## orthorhombic Ru3IrO8 (Immm)
r2SCAN results
calculated energy gap: 0.00 eV

## MgSnSi2O6 (C2/c)
r²SCAN shifted to the HSE06 gap results
absorption threshold for vertical transitions at α = 1 μm⁻¹: 4.40 eV
calculated E_onset − E_g: 0.17 eV
absorption threshold for vertical transitions at α = 10 μm⁻¹: 4.54 eV
optical absorption coefficient for vertical transitions at a wavelength of 589 nm: 0.00 per μm
maximum theoretical PV efficiency for a 0.5-micrometer-thick absorber (direct absorption only): 0.0 %

## Rb4Na2BiP (P-6m2)
r²SCAN+rVV10 results
E_form: -0.42 eV per atom

## NbFePt3 (C2/c)
r2SCAN results
net spin moment: 0.63 μ_B/atom

## tetragonal WNi9Ga2 (P4/mmm)
r2SCAN results
volume per atom: 11.2 Å^3/atom

## RbLiTl2Se2 (Pmc21)
r²SCAN+rVV10 results
E_form: -0.87 eV per atom

## trigonal TiTa3Ge2C2 (P3m1)
r2SCAN results
volume per atom: 13.9 Å^3/atom

## monoclinic Tl2PaU2Se6 (C2/m)
r²SCAN+rVV10 results
net magnetization: 0.23 T

## rhombohedral La8Sn3Te4S (R-3m)
r²SCAN+rVV10 results
plasma frequency: 2.81 eV
rms Fermi velocity ⟨v_F²⟩^(1/2): 5.62 ×10⁵ m/s
bulk resistivity × electron mean free path: 34.8 ×10⁻¹⁶ Ω m²
plasma frequency along the direction where it is lowest: 2.81 eV
largest principal value of ω_p: 2.82 eV
ρλ along the most favorable axis: 34.6 ×10⁻¹⁶ Ω m²

## monoclinic VFe5Rh6 (P2/m)
r2SCAN results
partial DOS of V 3d states at E_F per eV and V atom: 1.16
partial DOS of Fe 3d states at E_F per eV and Fe atom: 0.66
partial DOS of Rh 4d states at E_F per eV and Rh atom: 0.34

## ScHfSnC (P63mc)
r2SCAN results
DOS at E_F: 0.24 per eV per atom

## trigonal HfTi2Zn3 (P-3m1)
r2SCAN results
elastic stiffness C11: 230 GPa
elastic stiffness C12: 82.9 GPa
elastic stiffness C13: 59.9 GPa
elastic stiffness C33: 254 GPa
elastic stiffness C44: 47.5 GPa
elastic stiffness C14: 36.0 GPa

## Os2OCl8 (C2/m)
r²SCAN+rVV10 results
electron effective mass along b: 2.4 m0
effective mass m_n* for electrons 12° away from the a axis: 9.3 m0

## orthorhombic Zr3Rh2Si3 (Cmcm)
r2SCAN results
volume per atom: 16.6 Å^3/atom

## tetragonal Ni5GaB (P4/mmm)
r2SCAN results
nearest-neighbour bond length d(Ni–B): 2.09 Å
nearest-neighbour bond length d(Ni–Ga): 2.45 Å

## orthorhombic LaSn2Bi3 (Pmc21)
r²SCAN+rVV10 results
E_form: -0.36 eV per atom

## tetragonal Zr4NiPt (I422)
r2SCAN results
perceptual lightness L*: 82
CIELAB red-green coordinate a*: 0.00
color parameter b*: 4
chroma (C*_ab): 4

## triclinic iron vanadate
HSE06 results
size of the largest magnetic moment inside any iron atomic sphere: 4.03 μB
size of the largest magnetic moment inside any oxygen atomic sphere: 0.10 μB
lab value: ordered moment 4.51 μB (for Fe, the largest of three sites, along the ellipse's major axis, at 2 K, by neutron diffraction)

## monoclinic Ta2PdS6 (C2/m)
r²SCAN+rVV10 results
perceptual lightness L*: 65
CIELAB red-green coordinate a*: -2
color parameter b*: 1
chroma (C*_ab): 2

## melilite-type Ca2CoSi2O7
r²SCAN+U results
spacing between the uppermost valence band and the next one of like spin: 0.18 eV

## orthorhombic Co2Mn3O8 (Pmn21)
r²SCAN+U results
average electron effective mass: 2.10 m0

## La10Bi8O27 (P1)
r2SCAN results
a-axis electron effective mass: 0.40 m0

## monoclinic La3RuAg2 (P2/m)
r2SCAN results
electric field gradient V_zz at Ru: -2.96 ×10²¹ V/m²
Ru quadrupolar asymmetry parameter η_Q: 0.44
Ru NQCC (absolute value): 33.0 MHz
highest zero-field quadrupole resonance frequency of the Ru nuclei: 9.55 MHz

## chalcostibite-type copper antimony diselenide
r²SCAN+rVV10 results
average QTAIM atomic volume of Cu: 14.5 Å^3
average QTAIM atomic volume of Sb: 24.3 Å^3
average QTAIM atomic volume of Se: 27.6 Å^3